Calculated properties

Hf5ZnSb3 (P63/mcm)
functional: DFT (r2SCAN)
theoretical band gap: 0.00 eV

MgB2O4 (P21/c)
functional: TASK
theoretical band gap: 7.24 eV

Eu2RuN2H2 (#139)
functional: DFT (r2SCAN)
theoretical band gap: 0.00 eV

KBeF3 (P212121)
functional: hybrid DFT (HSE06)
theoretical band gap: 9.40 eV

layered lithium iron(III) oxide (#166)
functional: hybrid DFT (HSE06)
theoretical band gap: 3.23 eV

Li6BN3 (R-3m)
functional: hybrid DFT (HSE06)
theoretical band gap: 1.69 eV

K2TiO3 (Cmc21), no spin
functional: r²SCAN+U
theoretical band gap: 4.34 eV

Mn2Fe3Co8Si3 (#221)
functional: DFT (r2SCAN)
theoretical band gap: 0.00 eV

RbClF2 (#123)
functional: hybrid DFT (HSE06)
theoretical band gap: 4.50 eV

manganese selenate (MnSeO4) (#63)
functional: DFT-PBE
theoretical band gap: 0.83 eV

rhenium ditelluride (ReTe2) (#2)
functional: hybrid DFT (HSE06)
theoretical band gap: 0.89 eV

lithium zinc nitride (LiZnN) (#62)
functional: hybrid DFT (HSE06)
theoretical band gap: 1.99 eV
measured: LiZnN (F-43m): band gap = 1.98 eV (photoacoustic spectroscopy)

lithium metaborate (LiBO2) (#122)
functional: an optimally tuned hybrid
theoretical band gap: 11.13 eV
measured: LiBO2 (P21/c): optical gap = 7.56 eV (vacuum-UV transmission cutoff)

RbTaTeO6 (#74)
functional: an optimally tuned hybrid with spin-orbit coupling
theoretical band gap: 4.92 eV

lutetium oxyfluoride (LuOF) (#129)
functional: HSE06+D3
theoretical band gap: 6.31 eV

dolomite-type MgSn(BO3)2, start: r²SCAN
functional: GW (G0W0 from r²SCAN)
theoretical band gap: 7.03 eV